First-principles data

r2SCAN+U+rVV10 gives VF₃ in R3̄c, rhombohedral a largest atom-resolved magnetic moment of 1.54 μB, a magnetization of 0.49 T and a lowest energy among non-FM spin configurations, referenced to FM of 3 meV per magnetic atom. r2SCAN+U+rVV10 gives CsMn₃O₆ in C2/m, monoclinic a largest atom-resolved magnetic moment of 3.31 μB, a magnetization of 0.00 T and a lowest energy among non-FM spin configurations, referenced to FM of -17 meV per magnetic atom. r2SCAN+U+rVV10 gives cubic perovskite KNiF₃ a largest atom-resolved magnetic moment of 1.73 μB, a magnetization of 0.00 T and a lowest energy among non-FM spin configurations, referenced to FM of -75.7 meV per magnetic atom. When it is measured, the ordered moment is 1.9 μB (perovskite, for Ni, neutron diffraction). r2SCAN predicts that VW₂C₃ in R3̄m, rhombohedral has a largest atom-resolved magnetic moment of 0.64 μB, a magnetization of 0.00 T, an abs(P(EF)) of 0.0 % and a lowest energy among non-FM spin configurations, referenced to FM of 0.0 meV per magnetic atom. PBE gives Fe5Co2Ge in Fmmm a largest atom-resolved magnetic moment of 2.68 μB, a magnetization of 1.84 T, an abs(P(EF)) of 24 % and a lowest energy among non-FM spin configurations, referenced to FM of 137 meV per magnetic atom. PBE gives delafossite AgCrO₂ a largest atom-resolved magnetic moment of 2.31 μB, a magnetization of 0.00 T and a lowest energy among non-FM spin configurations, referenced to FM of -35 meV per magnetic atom. r2SCAN+U predicts that LaMnSbO₆ in P312, trigonal has a largest atom-resolved magnetic moment of 2.63 μB, a magnetization of 0.00 T and a lowest energy among non-FM spin configurations, referenced to FM of -2 meV per magnetic atom. r2SCAN+U gives Cd₂Co₃O₈ in P1̄, triclinic (remark: the magnetic order is undecided) a largest atom-resolved magnetic moment of 0.97 μB, a magnetization of 0.08 T and a lowest energy among non-FM spin configurations, referenced to FM of -5 meV per magnetic atom. PBE predicts that Ni₇Zn₂Te in P4/nmm, tetragonal has a largest atom-resolved magnetic moment of 0.54 μB, a magnetization of 0.13 T, an abs(P(EF)) of 44 % and a lowest energy among non-FM spin configurations, referenced to FM of 0.0 meV per magnetic atom. r2SCAN+U predicts that NaV₂O₅ in C2/m, monoclinic has a largest atom-resolved magnetic moment of 0.39 μB, a magnetization of 0.00 T and a lowest energy among non-FM spin configurations, referenced to FM of -5 meV per magnetic atom. PBE gives BaMn₂GeAs in P4/mmm, tetragonal a largest atom-resolved magnetic moment of 3.19 μB, a magnetization of 0.00 T, an abs(P(EF)) of 0.0 % and a lowest energy among non-FM spin configurations, referenced to FM of -138 meV per magnetic atom. r2SCAN+U predicts that Cs₂CaVF₆ in Fm3̄m, cubic (remark: the magnetic order is undecided) has a largest atom-resolved magnetic moment of 2.30 μB, a magnetization of 0.00 T and a lowest energy among non-FM spin configurations, referenced to FM of 0.0 meV per magnetic atom. r2SCAN+U gives LiNi₃AlO₅ in C2/m, monoclinic a largest atom-resolved magnetic moment of 1.69 μB, a magnetization of 0.00 T and a lowest energy among non-FM spin configurations, referenced to FM of -63 meV per magnetic atom. r2SCAN+rVV10 predicts that Cu₂Mg₄TiO₈ in I4/mmm, tetragonal (remark: the magnetic order is undecided) has a largest atom-resolved magnetic moment of 0.28 μB, a magnetization of 0.00 T, an abs(P(EF)) of 0.0 % and a lowest energy among non-FM spin configurations, referenced to FM of -3 meV per magnetic atom. r2SCAN gives Ni₂CoGa in I4/mmm, tetragonal a largest atom-resolved magnetic moment of 1.70 μB, a magnetization of 0.58 T and an abs(P(EF)) of 17 %. r2SCAN predicts that Zr₆Fe₈Co₁₄Al in Fm3̄m, cubic has a largest atom-resolved magnetic moment of 2.82 μB, a magnetization of 1.17 T, an abs(P(EF)) of 51 % and a lowest energy among non-FM spin configurations, referenced to FM of 178 meV per magnetic atom. r2SCAN gives K4CuO2I2 in Ibam a largest atom-resolved magnetic moment of 0.59 μB, a magnetization of 0.00 T and a lowest energy among non-FM spin configurations, referenced to FM of -8 meV per magnetic atom. r2SCAN+rVV10 gives CrAsS in P2₁3, cubic a largest atom-resolved magnetic moment of 2.84 μB, a magnetization of 0.67 T and a lowest energy among non-FM spin configurations, referenced to FM of 67 meV per magnetic atom. r2SCAN+U gives Na₃CoF₆ in R3̄, rhombohedral a largest atom-resolved magnetic moment of 3.16 μB, a magnetization of 0.00 T and a lowest energy among non-FM spin configurations, referenced to FM of -1 meV per magnetic atom. r2SCAN+rVV10 gives UPS in P4/nmm (remark: the magnetic order is undecided) a largest atom-resolved magnetic moment of 2.21 μB, a magnetization of 0.50 T, an abs(P(EF)) of 64 % and a lowest energy among non-FM spin configurations, referenced to FM of 1 meV per magnetic atom. Experiment gives it an ordered moment of 1.6 μB (ZrSiS type, for U) and a saturation moment per atom of 0.3433 μB (single crystal, 20 K, vibrating-sample magnetometry). PBE predicts that CsGdS₂ in P6₃/mmc, hexagonal has a largest atom-resolved magnetic moment of 6.89 μB, a magnetization of 0.00 T and a lowest energy among non-FM spin configurations, referenced to FM of -4 meV per magnetic atom. r2SCAN+U predicts that NaCaCrF6 in P-31c (remark: the magnetic order is undecided) has a largest atom-resolved magnetic moment of 2.41 μB, a magnetization of 0.29 T and a lowest energy among non-FM spin configurations, referenced to FM of 0.0 meV per magnetic atom. r2SCAN+rVV10 predicts that NaOsF₆ in R3̄, rhombohedral has a largest atom-resolved magnetic moment of 1.42 μB, a magnetization of 0.00 T and a lowest energy among non-FM spin configurations, referenced to FM of -1 meV per magnetic atom. PBE predicts that TiCl3 in P6322 has a largest atom-resolved magnetic moment of 0.83 μB, a magnetization of 0.13 T, an abs(P(EF)) of 100 % and a lowest energy among non-FM spin configurations, referenced to FM of 38 meV per magnetic atom. HSE06 gives Li4V5O8(AsO4)3 in Pm a largest atom-resolved magnetic moment of 0.69 μB, a magnetization of 0.12 T and a lowest energy among non-FM spin configurations, referenced to FM of 0.0 meV per magnetic atom. r2SCAN+rVV10 gives GaCrS₂ in R3m, rhombohedral a largest atom-resolved magnetic moment of 2.80 μB, a magnetization of 0.48 T, an abs(P(EF)) of 81 % and a lowest energy among non-FM spin configurations, referenced to FM of 4 meV per magnetic atom. r2SCAN predicts that Cr₃MnB₂ in Fdd2, orthorhombic has a largest atom-resolved magnetic moment of 2.15 μB, a magnetization of 0.29 T and an abs(P(EF)) of 7 %. r2SCAN+U gives K₃MoAsF₅ in P1̄, triclinic a largest atom-resolved magnetic moment of 1.65 μB, a magnetization of 0.00 T and a lowest energy among non-FM spin configurations, referenced to FM of -55 meV per magnetic atom. r2SCAN+U gives Sr₂FeGaO₅ in Ima2, orthorhombic a largest atom-resolved magnetic moment of 3.91 μB, a magnetization of 0.00 T and a lowest energy among non-FM spin configurations, referenced to FM of -197 meV per magnetic atom. r2SCAN+U gives LiCo₂O₃ in C2/m, monoclinic a largest atom-resolved magnetic moment of 2.57 μB, a magnetization of 0.00 T and a lowest energy among non-FM spin configurations, referenced to FM of -22 meV per magnetic atom. r2SCAN+U gives VPoCl₆ in P3̄1m, trigonal a largest atom-resolved magnetic moment of 2.47 μB, a magnetization of 0.00 T and a lowest energy among non-FM spin configurations, referenced to FM of -3 meV per magnetic atom. HSE06 predicts that hollandite-type MnO₂ has a largest atom-resolved magnetic moment of 2.58 μB, a magnetization of 0.00 T and a lowest energy among non-FM spin configurations, referenced to FM of -24 meV per magnetic atom. Experiment gives MnO2 (rutile, P42/mnm) an ordered moment of 2.34 μB (for Mn, neutron scattering).